Simulation summary

HSE03 predicts that a nanosheet of MnSb$_{2}$F$_{12}$ (uniaxial strain of -0.75% in the sheet plane, transverse to the shortest primitive vector) has a largest spin moment on one atom of 4.286 μB.
PET-OMat-S (machine-learned potential) gives FePtPdNi [R3m, No. 160] (+2% biaxial strain parallel to (10$\bar{1}$0)) a volume of 13.9 Å³/atom.
DFT (r2SCAN) gives GaSn [Imm2] a density of states within about 0.2 eV of the Fermi level of 0.463 states/eV per atom.
DFT (r2SCAN) gives B19 MoIr [Pmma] (+1% uniaxial strain along [010]) a lattice constant a of 4.427 Å, a lattice constant b of 2.789 Å, a lattice constant c of 4.819 Å, a density of 16.08 g/cm³, a mean distance to the nearest neighbour of 2.718 Å and a shortest distance from Mo to its first shell of neighbours of 2.718 Å. In experiments on MoIr (Pmma), a = 4.429, b = 2.752, c = 4.804 Å (polycrystal, X-ray powder diffraction, on the paper's own axes).
DFT-PBE predicts that 2H-SiC [P63mc] (started as wurtzite) has an energy relative to the R3m structure of 3.44 meV/atom.
DFT-PBE gives In$_{2}$Ga$_{3}$Al$_{3}$N$_{8}$ [Pm, No. 6] (+1.12% shear, axes [001] and [010]) (remark: doubtful: the differences between the cells may be largely numerical noise or rounding) a hole mass (harmonic mean over directions) of 0.582 m_e.
DFT (LDA) predicts that WMo3N4 [Imm2] (-1.2% uniaxial strain along [001]) has a density of states within about 0.2 eV of the Fermi level of 0.513 states/eV per atom, an energy relative to the unstrained cell of 2.579 meV/atom and a uniaxial stress, positive in tension of -6.997 GPa.
DFT (r2SCAN) predicts that Sr$_{3}$HfZr$_{2}$O$_{9}$ [P4/mmm, No. 123] (under uniaxial strain of +1% in the [001] direction) has a lattice constant a of 4.128 Å, a lattice constant c of 12.53 Å, a density of 5.971 g/cm³, a mean distance to the nearest neighbour of 2.237 Å, a shortest distance from Hf to its first shell of neighbours of 2.064 Å and a longest distance from Hf to its first shell of neighbours of 2.065 Å.
PBE+U gives RbGdCdSe$_{3}$ [Cmcm, No. 63] a formation energy of -1.58 eV/atom.
DFT-PBE predicts that RbLaCuO$_{3}$ [Imm2, No. 44] has a density of states within about 0.2 eV of the Fermi level of 0.154 states/eV per atom.
PET-MAD-S 1.6 (machine-learned potential) predicts that ordered GaP$_{0.2}$As$_{0.8}$ [R3m, No. 160] has a formation energy of -0.45 eV/atom.
PBE+U predicts that spinel MnIn$_{2}$O$_{4}$ (-1.5% biaxial strain parallel to (001)) has a magnetic moment of 0.00 μB/atom.